1. HfZrSSe3 (P-3m1), neutral Zr-on-Hf antisite, 48-atom cell, from the pure elements: rVV10 formation energy -0.08 eV
2. Au3 Pt1 (P-6m2, #187), (11-20) facet, 8.4 Å slab: DFT-LDA (remark: doubtful: it includes the strain energy of another functional's geometry) surface energy 1.85 J/m²
3. P4 Rh7 Sc3 (C2/m, #12): r2SCAN meta-GGA density of states within about 0.4 eV of the Fermi level 0.502 states/eV per atom
4. 24R-SiC (R3m), F substituting for C (site 1 of 8), 4.17% F: r2SCAN meta-GGA lattice constant a 3.092 Å, lattice constant c 61.02 Å, mean distance from the doped site to its 4 nearest neighbours 2.231 Å, change in volume per atom 1.270 %
5. β-molybdenum digermanide, point defect Pt(Ge), on 1 of 18 sublattice sites: rVV10 (remark: doubtful: it includes the strain energy of another functional's geometry) substitution energy 0.80 eV
6. LaAuS2 (Pmma), (001) surface, 5.8 Å film: r2SCAN meta-GGA ionization energy 4.43 eV
7. Ag1 Cu7 (Cmmm, #65), point defect Li(Ag), on 1 of 4 sublattice sites: PET-MAD-S 1.6 (machine-learned potential) substitution energy -0.51 eV
8. Co3 Ge1 Mo1 Si3 (P1, #1): DFT (PBEsol) volume 12.0 Å³ per atom
9. As5 In7 Sb2 (Immm, #71), neutral point defect As(i), pure-element reservoirs, 28-atom supercell: vdW-DF3-opt1 (remark: doubtful: it includes the strain energy of another functional's geometry) formation energy 0.71 eV
10. Ge4 Se2 Sn1 Te3 (R3m, #160), (11-20) facet, 6.2 Å slab: HSE06 hybrid DFT (remark: doubtful: the cell's symmetry or starting geometry may have kept it from a lower structure) calculated band gap 1.01 eV
11. LiNb3O8 (Cm), Pb substituting for Li, 1 in 4: DD-RSH-CAM calculated widest gap near the Fermi level 2.525 eV, calculated gap between filled and empty levels 0.000 eV; vs experiment: undoped LiNb3O8 (P21/c): band gap = 3.89 eV (powder, optical absorption edge)
12. Ca2Pd2Bi (C2/c), (100) surface, 19.4 Å film: HSE06 hybrid DFT calculated band gap 0.00 eV
13. Cu1 Pt7 (Fm-3m, #225): vdW-DF-cx density of states within about 0.4 eV of the Fermi level 1.199 states/eV per atom
14. YO (R-3m): r2SCAN meta-GGA formation energy -3.16 eV per atom
15. barium zincate (BaZnO2) (Pna21, #33), (1 1 0) facet, 9.6 Å slab: r2SCAN meta-GGA electron affinity 0.94 eV
16. Ge1 Si2 Ti3 Zr3 (P31m, #157), neutral point defect V(Ti), pure-element reservoirs, 27-atom supercell: r2SCAN meta-GGA formation energy 2.87 eV
17. SrHOI (C2/m), neutral O vacancy, 32-atom cell, from the pure elements: r2SCAN meta-GGA (remark: doubtful: it includes the strain energy of another functional's geometry) formation energy 4.34 eV
18. Al5 Ni2 Rh1 Ru2 (P4mm, #99), (1 1 0) facet, 4.2 Å slab: HSE06 hybrid DFT (remark: doubtful: it includes the strain energy of another functional's geometry) surface energy 2.25 J/m²
19. At2 F1 La1 (R3m, #160), isolated sheet, 3 layers thick: rVV10 (remark: doubtful: the result may have an error that comes from the set-up or the analysis) ionization energy 5.77 eV
20. TiTa2W8 (C2/m), (100) surface, 15.6 Å film: r2SCAN meta-GGA mean distance to the nearest neighbour 2.708 Å, distance between the film's outermost nuclei 14.64 Å, shortest distance between two atoms 2.665 Å
21. Bi2 Mn1 Te4 (P-1, #2), neutral point defect V(Mn) (site 2 of 2), 28-site supercell: HSE06 hybrid DFT (remark: not the ground state) calculated widest gap near the Fermi level 0.691 eV, calculated gap between filled and empty levels 0.000 eV, net spin moment of the cell 13 μB, largest spin moment on one atom 4.461 μB; vs experiment: undoped Bi2 Mn1 Te4 (R-3m): band gap = 0.17 eV (single crystal, 30 K, infrared interband onset)
22. Pd4 Pt1 Ta2 (C2/m, #12), (1 0 0) facet, 8.9 Å slab: HSE06 hybrid DFT density of states within about 0.2 eV of the Fermi level 0.461 states/eV per atom
23. In3Ga2P2As3 (Imm2), Sn substituting for Ga (next to 4 As), 1 in 6: WC calculated gap between filled and empty levels 0.000 eV
24. Ga1 In3 N5 Sc1 (R3m, #160): B1WC calculated widest gap near the Fermi level 1.457 eV, calculated gap between filled and empty levels 1.457 eV
25. Ag2CdSiS4 (I-42m), (100) surface, 13.8 Å film: DFT (PBEsol) ionization energy 6.10 eV
26. Mg2ScTi3S8 (R-3m), N substituting for S (next to 1 Mg and 3 Ti), 1 in 16: DFT-LDA (remark: doubtful: it includes the strain energy of another functional's geometry) substitution energy 0.12 eV
27. Al2 Pt5 Zn1 (Cmmm, #65): MS1 density of states within about 0.4 eV of the Fermi level 0.200 states/eV per atom
28. Ga1 In3 Se4 (Cm, #8), isolated sheet, 1-layer: HISS+SOC calculated band gap 2.66 eV
29. As4 Ga6 In1 P3 (R3m, #160), neutral point defect P(Ga) (site 4 of 6), 42-site supercell: DFT-LDA net spin moment of the cell 0.000 μB, largest spin moment on one atom 0.000 μB
30. Ca1 Cu1 Ga2 Pt1 (I-4m2, #119): r2SCAN meta-GGA density of states within about 0.2 eV of the Fermi level 0.460 states/eV per atom
31. Bi2 Mg1 Sn1 (I-42d, #122), (1 1 0) facet, 9.5 Å slab: r2SCAN meta-GGA mean distance to the nearest neighbour 2.874 Å, distance between the film's outermost nuclei 8.074 Å, shortest distance between two atoms 2.810 Å
32. Co1 Ga1 Pd1 Ti1 (I-4m2, #119), point defect Pb(Ga), on 1 of 8 sublattice sites: HSE06 hybrid DFT density of states within about 0.4 eV of the Fermi level 0.429 states/eV per atom